First-principles data

As measured, CoTa2 (I4/mcm) has a = 6.116, c = 4.969 Å (diffraction). Calculations on CoTa2 (space group I4/mcm, No. 140) with PBEsol yield a unit-cell parameter a of 6.059 Å, a cell length c of 4.920 Å, a D_calc of 15.48 g/cm3, an average distance from each atom to its closest neighbor of 2.543 Å and a smallest interatomic separation of 2.460 Å.

Calculations on W2Mo (space group Fmmm) with LDA yield a mean density of states in a window of roughly ±0.2 eV centred on EF of 0.519 states/eV per atom and an average band velocity magnitude at EF of 7.591 10⁵ m/s.